First-principles data

TiV3C4 (space group Pmm2) was studied in PBEsol, where its atomic volume equals 11.5 A^3/atom.
Cs5AuSOSe (space group P4mm) was studied in r2SCAN, where its theoretical density equals 4.144 g/cm3, its average nearest-neighbor distance equals 2.836 Å, its cell length a equals 6.114 Å, its lattice parameter c equals 10.60 Å, its avg. NN distance (O) equals 2.014 Å and its avg. NN distance (S) equals 2.274 Å.
Within PBEsol, Sc4Sb3Se (space group Pm-3m) is found to have a compression modulus of 76 GPa.
Measurements on CaSnO3 (R-3) find a band gap of 4.4 eV (powder, optical absorption). Within mTASK, CaSnO3 (space group R-3) is found to have a theoretical E_gap of 5.16 eV.
Within MS2, NbAl (space group Fd-3m) is found to have a density of states within about 0.2 eV of the Fermi energy of 0.730 states/eV per atom and an average Fermi velocity of 4.014 10⁵ m/s.
Within PET-MAD-S 1.6 (machine-learned potential), SrInO6I (space group P312) is found to have a compression modulus of 86 GPa.
MgAuAs (space group P63mc) was studied in r2SCAN, where its atomic volume equals 19.6 A^3/atom.
Pt3Au2 (space group R-3m) was studied in BEEF-vdW, where its atomic volume equals 16.9 A^3/atom.
SrCO3 (space group R3m) was studied in MS-PBEl, where its effective mass of electrons equals 0.85 m₀.
Cu3S2 (space group R32) was studied in LDA, where its atomic volume equals 14.2 A^3/atom.
NbAgIn2 (space group P4/mmm) was studied in r2SCAN, where its heat of formation equals -0.02 eV per atom.
PbSiGe6 (space group I-4) (biaxial ε∥ = +3%, (001) plane) was studied in r2SCAN, where its cell length a equals 5.971 Å, its lattice parameter c equals 11.32 Å, its theoretical density equals 5.522 g/cm3, its average nearest-neighbor distance equals 2.506 Å, its d_min(Pb–first shell) equals 2.706 Å and its maximum distance from Pb to its first-shell neighbors equals 2.706 Å.